DFT results

r2SCAN meta-GGA predicts that triclinic Dy1 Mo4 Se8 Tc2 in P-1 (remark: 4f moments left out; the magnetic order is undecided) has a largest site-resolved magnetic moment of 0.11 Bohr magnetons, a net magnetization of 0.02 T, an absolute spin polarisation at the Fermi level of 19 % and an energy advantage of parallel spin alignment over the best alternative arrangement of 0.0 meV per magnetic atom.
r2SCAN meta-GGA predicts that tetragonal Co4 Fe1 Ni8 in I4/m has a largest site-resolved magnetic moment of 3.12 Bohr magnetons, a net magnetization of 1.35 T, an absolute spin polarisation at the Fermi level of 61 % and an energy advantage of parallel spin alignment over the best alternative arrangement of 76 meV per magnetic atom.
r2SCAN meta-GGA predicts that tetragonal Al5 Mn2 Ti1 in P4/mmm has a largest site-resolved magnetic moment of 3.17 Bohr magnetons, a net magnetization of 0.60 T, an absolute spin polarisation at the Fermi level of 31 % and an energy advantage of parallel spin alignment over the best alternative arrangement of 6 meV per magnetic atom.
r2SCANh gives tetragonal As32 Be16 Ge8 Sn7 V1 in P-4 (remark: the magnetic order is undecided) a largest site-resolved magnetic moment of 1.28 Bohr magnetons and a net magnetization of 0.01 T.
r2SCAN meta-GGA predicts that triclinic Fe1 Ge15 Se8 Te8 in P1 has a largest site-resolved magnetic moment of 3.34 Bohr magnetons, a net magnetization of 0.00 T and an energy advantage of parallel spin alignment over the best alternative arrangement of -7 meV per magnetic atom.
r2SCAN+U predicts that triclinic Cu1 O3 Ti1 in P-1 has a largest site-resolved magnetic moment of 0.71 Bohr magnetons, a net magnetization of 0.00 T and an energy advantage of parallel spin alignment over the best alternative arrangement of -5 meV per magnetic atom.
r2SCAN meta-GGA predicts that Pb16Ti15MoO48 in Fmm2 has a largest site-resolved magnetic moment of 0.82 Bohr magnetons, a net magnetization of 0.00 T and an energy advantage of parallel spin alignment over the best alternative arrangement of -4 meV per magnetic atom.
r2SCANh predicts that Y27BN26 in Fm-3m (remark: the magnetic order is undecided) has a largest site-resolved magnetic moment of 1.04 Bohr magnetons and a net magnetization of 0.03 T.
r2SCAN+U+rVV10 predicts that orthorhombic Cr1 Gd1 O3 in Pnma (remark: the magnetic order is undecided) has a largest site-resolved magnetic moment of 6.85 Bohr magnetons, a net magnetization of 0.00 T and an energy advantage of parallel spin alignment over the best alternative arrangement of -27 meV per magnetic atom.
r2SCAN+U gives orthorhombic Mn1 Mo11 O48 W12 in Cmmm (remark: the magnetic order is undecided) a largest site-resolved magnetic moment of 4.17 Bohr magnetons, a net magnetization of 0.54 T, an absolute spin polarisation at the Fermi level of 100 % and an energy advantage of parallel spin alignment over the best alternative arrangement of -1 meV per magnetic atom.
DFT (PBEsol) predicts that Mn16Rh15GaSi16 in Cm has a largest site-resolved magnetic moment of 3.18 Bohr magnetons, a net magnetization of 0.93 T, an absolute spin polarisation at the Fermi level of 31 % and an energy advantage of parallel spin alignment over the best alternative arrangement of 13 meV per magnetic atom.
r2SCAN0 gives monoclinic As1 O28 Sc8 Si7 in Cm (remark: the magnetic order is undecided) a largest site-resolved magnetic moment of 0.21 Bohr magnetons and a net magnetization of 0.02 T.
r2SCAN meta-GGA predicts that tetragonal Fe1 Mn2 in I4/mmm has a largest site-resolved magnetic moment of 3.52 Bohr magnetons, a net magnetization of 0.00 T and an absolute spin polarisation at the Fermi level of 0.00 %.
r2SCAN meta-GGA predicts that orthorhombic Li18 O36 Re1 Ta17 in Amm2 (remark: the magnetic order is undecided) has a largest site-resolved magnetic moment of 0.76 Bohr magnetons, a net magnetization of 0.03 T and an energy advantage of parallel spin alignment over the best alternative arrangement of 0.0 meV per magnetic atom.
r2SCAN meta-GGA predicts that orthorhombic B1 Co1 Fe1 in Fmmm has a largest site-resolved magnetic moment of 2.40 Bohr magnetons, an absolute spin polarisation at the Fermi level of 59 % and an energy advantage of parallel spin alignment over the best alternative arrangement of 102 meV per magnetic atom.
r2SCAN meta-GGA gives VNiAs in Pnma a largest site-resolved magnetic moment of 1.80 Bohr magnetons, a net magnetization of 0.00 T, an absolute spin polarisation at the Fermi level of 0.00 % and an energy advantage of parallel spin alignment over the best alternative arrangement of -71 meV per magnetic atom.
r2SCAN+rVV10 gives trigonal As2 Gd3 Te1 in P-3m1 (remark: the magnetic order is undecided) a largest site-resolved magnetic moment of 7.06 Bohr magnetons, a net magnetization of 0.00 T, an absolute spin polarisation at the Fermi level of 0.00 % and an energy advantage of parallel spin alignment over the best alternative arrangement of -13 meV per magnetic atom.
r2SCAN meta-GGA predicts that orthorhombic Fe1 Ga1 Ge1 in Fmmm has a largest site-resolved magnetic moment of 2.15 Bohr magnetons, a net magnetization of 0.00 T, an absolute spin polarisation at the Fermi level of 0.00 % and an energy advantage of parallel spin alignment over the best alternative arrangement of -9 meV per magnetic atom.
r2SCAN meta-GGA gives cubic Pt1 Sn1 Ti6 in Pm-3 (remark: the magnetic order is undecided) a largest site-resolved magnetic moment of 0.05 Bohr magnetons, a net magnetization of 0.04 T, an absolute spin polarisation at the Fermi level of 5 % and an energy advantage of parallel spin alignment over the best alternative arrangement of 0.0 meV per magnetic atom.
r2SCAN meta-GGA predicts that rhombohedral C2 Ti2 V1 in R-3m (remark: the magnetic order is undecided) has a largest site-resolved magnetic moment of 0.15 Bohr magnetons, a net magnetization of 0.14 T, an absolute spin polarisation at the Fermi level of 17 % and an energy advantage of parallel spin alignment over the best alternative arrangement of 3 meV per magnetic atom.
r2SCAN+rVV10 gives Gd(SH)S in P21/c a largest site-resolved magnetic moment of 6.98 Bohr magnetons, a net magnetization of 0.00 T and an energy advantage of parallel spin alignment over the best alternative arrangement of -2 meV per magnetic atom.
r2SCAN meta-GGA gives tetragonal Ge2 Mn1 Pt7 in I4/mmm a largest site-resolved magnetic moment of 4.17 Bohr magnetons, a net magnetization of 0.00 T, an absolute spin polarisation at the Fermi level of 0.00 % and an energy advantage of parallel spin alignment over the best alternative arrangement of -9 meV per magnetic atom.
r2SCAN meta-GGA predicts that Y3Rh in Pnma has a largest site-resolved magnetic moment of 0.05 Bohr magnetons, a net magnetization of 0.06 T, an absolute spin polarisation at the Fermi level of 5 % and an energy advantage of parallel spin alignment over the best alternative arrangement of 8 meV per magnetic atom.
r2SCAN meta-GGA gives rhombohedral Nb3 Sn2 Ti3 in R32 (remark: the magnetic order is undecided) a largest site-resolved magnetic moment of 0.35 Bohr magnetons, a net magnetization of 0.14 T, an absolute spin polarisation at the Fermi level of 9 % and an energy advantage of parallel spin alignment over the best alternative arrangement of 5 meV per magnetic atom.
r2SCAN+U predicts that clinopyroxene CaCoGe2O6 has a largest site-resolved magnetic moment of 2.62 Bohr magnetons, a net magnetization of 0.00 T and an energy advantage of parallel spin alignment over the best alternative arrangement of -3 meV per magnetic atom. When it is measured, the ordered moment is 3.28 μB (for Co, 1.4 K, neutron powder diffraction).
r2SCAN meta-GGA gives orthorhombic Mo1 Sc2 in Cmme a largest site-resolved magnetic moment of 1.02 Bohr magnetons, a net magnetization of 0.00 T, an absolute spin polarisation at the Fermi level of 0.00 % and an energy advantage of parallel spin alignment over the best alternative arrangement of -31 meV per magnetic atom.
r2SCAN+U gives V3O5 in P-1 a largest site-resolved magnetic moment of 1.53 Bohr magnetons, a net magnetization of 0.71 T and an energy advantage of parallel spin alignment over the best alternative arrangement of 10 meV per magnetic atom. In the lab, V3O5 (P2/c) shows an ordered moment of 0.67 μB (for V, 1.5 K, neutron powder diffraction).
r2SCAN meta-GGA gives NiO2 in Pa-3 a largest site-resolved magnetic moment of 1.59 Bohr magnetons, a net magnetization of 0.00 T and an energy advantage of parallel spin alignment over the best alternative arrangement of -28.5 meV per magnetic atom.
r2SCAN meta-GGA predicts that Ta2Ni3 in I4/mmm has a largest site-resolved magnetic moment of 0.45 Bohr magnetons, a net magnetization of 0.18 T, an absolute spin polarisation at the Fermi level of 4 % and an energy advantage of parallel spin alignment over the best alternative arrangement of 4 meV per magnetic atom.
r2SCAN meta-GGA gives cubic Co2 Fe1 Mn1 in Fm-3m a largest site-resolved magnetic moment of 3.15 Bohr magnetons, a net magnetization of 2.31 T, an absolute spin polarisation at the Fermi level of 21 % and an energy advantage of parallel spin alignment over the best alternative arrangement of 260 meV per magnetic atom.
r2SCAN+U+rVV10 gives monoclinic Ni(NO3)2·2H2O in P2_1/c (remark: the magnetic order is undecided) a largest site-resolved magnetic moment of 1.72 Bohr magnetons, a net magnetization of 0.17 T and an energy advantage of parallel spin alignment over the best alternative arrangement of 0.0 meV per magnetic atom.
r2SCAN meta-GGA gives monoclinic La3 O10 Re2 in C2/m a largest site-resolved magnetic moment of 0.16 Bohr magnetons, a net magnetization of 0.00 T and an energy advantage of parallel spin alignment over the best alternative arrangement of -4 meV per magnetic atom.